r2SCAN+U predicts that LiAlTi$_{2}$V$_{2}$O$_{8}$ (space group #20) has an atomic volume of 10.3 A^3/atom.
r²SCAN gives ZnBe7O8 (space group C2) an atomic volume of 7.4 A^3/atom.
r²SCAN predicts that La$_{2}$MgPd (space group #225) has an atomic volume of 27.7 A^3/atom.
r2SCAN+rVV10 predicts that baddeleyite-type TiO$_{2}$ (space group #14) has an atomic volume of 9.6 A^3/atom. As measured, it has a volume of 8.68 Å³/atom (diffraction).
r²SCAN gives Dy2Cu2Ge3 (space group Cmcm) an atomic volume of 18.0 A^3/atom.
r²SCAN gives TaRe2B (space group Pnma) an atomic volume of 13.1 A^3/atom.
r²SCAN gives α-quartz SiO$_{2}$ (space group #154) an atomic volume of 12.6 A^3/atom. When it is measured, the volume is 12.55 Å³/atom (diffraction).
r²SCAN gives RuBe$_{2}$Si (space group #225) an atomic volume of 10.3 A^3/atom.
HSEsol gives K$_{4}$Zn$_{7}$Sn$_{6}$Sb$_{10}$ (space group #161) an atomic volume of 29.8 A^3/atom.
r²SCAN predicts that CsTaN$_{2}$ (space group #122) has an atomic volume of 21.3 A^3/atom.
r2SCAN+rVV10 gives ordered TlI$_{0.5}$Cl$_{0.5}$ (space group #119) an atomic volume of 34.1 A^3/atom.
r²SCAN predicts that Si$_{3}$PON$_{5}$ (space group #1) has an atomic volume of 11.5 A^3/atom.
r²SCAN gives La$_{3}$Mg$_{2}$Sb$_{3}$O$_{14}$ (space group #166) an atomic volume of 13.1 A^3/atom.
HSEsol predicts that ordered Mg$_{0.5}$Zn$_{0.5}$O (space group #115) has an atomic volume of 11.6 A^3/atom.
r2SCAN+rVV10 predicts that Mg2As2Te2Se3 (space group P-3m1) has an atomic volume of 24.1 A^3/atom.
r²SCAN predicts that cubic Sc$_{2}$O$_{3}$ has an atomic volume of 11.9 A^3/atom. When Sc2O3 (Ia-3) is measured, the volume is 11.80 Å³/atom (diffraction).
HSE predicts that Ta$_{2}$O$_{3}$Br$_{3}$ (space group #123) has an atomic volume of 30.1 A^3/atom.
GGA-PBEsol gives Sc$_{2}$Hf$_{5}$N$_{8}$ (space group #139) an atomic volume of 11.9 A^3/atom.
HSE gives LaYCS (space group #160) an atomic volume of 21.1 A^3/atom.
r²SCAN gives CaTa$_{3}$ON$_{5}$ (space group #1) an atomic volume of 12.2 A^3/atom.
r²SCAN gives GaSiPN$_{4}$ (space group #9) an atomic volume of 10.8 A^3/atom.
r²SCAN predicts that Cu9Cd3SnAs3S13 (space group R3) has an atomic volume of 19.8 A^3/atom.
r²SCAN gives MgGe (space group #63) an atomic volume of 22.7 A^3/atom.
r²SCAN gives LaDyNi$_{3}$P$_{3}$O (space group #129) an atomic volume of 15.1 A^3/atom.
r2SCAN+D4 predicts that Hf$_{2}$C (space group #166) has an atomic volume of 16.3 A^3/atom.
r2SCAN+rVV10 gives Rb5Li8Mg6H8F17 (space group Amm2) an atomic volume of 11.2 A^3/atom.
r2SCANh predicts that LiNbWO6 (space group P1) has an atomic volume of 12.6 A^3/atom. In the lab, LiNbWO6 (P-421m) shows a volume of 11.29 Å³/atom (diffraction).
r²SCAN predicts that Li$_{2}$Cd (space group #180) has an atomic volume of 18.2 A^3/atom.
HSE predicts that Cs$_{2}$ZnTe$_{2}$ (space group #72) has an atomic volume of 43.8 A^3/atom.
r²SCAN predicts that Ga3O3(BO3) (space group P63/m) has an atomic volume of 10.1 A^3/atom.
r2SCAN+U predicts that Ni$_{4}$Nb$_{2}$O$_{9}$ (space group #165) has an atomic volume of 10.6 A^3/atom. Experiment gives Ni4Nb2O9 (Pbcn) a volume of 10.57 Å³/atom (diffraction).
r²SCAN predicts that Al3Te5 (space group P-1) has an atomic volume of 34.2 A^3/atom.